DFT results

## Gd₂Mn₂O₇ (space group C2/m, monoclinic), uniaxial [100] strain of -1.2%
r2SCAN results
magnetic moment: 1.8 μB per atom

## TaNbV₂O₆ (space group R3, rhombohedral)
r2SCAN results
magnetic moment: 0.4 μB per atom

## GdPd₂In₃ (space group P6/mmm, hexagonal)
rVV10+U results
magnetic moment: 1.2 μB per atom

## USAs (space group P4/nmm)
PBEsol results
magnetic moment: 0.7 μB per atom
measured: saturation moment per atom 0.39 μB (4.2 K, spontaneous moment from easy-axis magnetisation)

## MnTaSe₃ (space group P2₁/m, monoclinic), at a pressure of 4 GPa
rVV10 results
magnetic moment: 0.0 μB per atom

## BaVI4 (space group P2/m)
rev-vdW-DF2 results
magnetic moment: 0.5 μB per atom

## TiCr₂NbO₈ (space group C222, orthorhombic), at a pressure of 4.5 GPa
vdW-DF-cx results
magnetic moment: 0.4 μB per atom

## Eu₂MnH₆ (space group P3̄m1, trigonal), same cell size and shape as Eu₂MgH₆
PBEsol results
magnetic moment: 1.6 μB per atom

## C15 UMn₂
LDA results
magnetic moment: 0.4 μB per atom

## BaCr₂O₅ (space group Pmmn, orthorhombic)
LDA results
magnetic moment: 0.0 μB per atom

## double perovskite Ba₂CdReO₆
PBEsol results
magnetic moment: 0.1 μB per atom
measured: Ba2CdReO6 (I4/m): saturation moment per atom 0.021 μB (polycrystal, 2 K, magnetometry at 7 T)

## PuIn2 (space group Cmmm)
LDA results
remark: not the ground state
magnetic moment: 0.0 μB per atom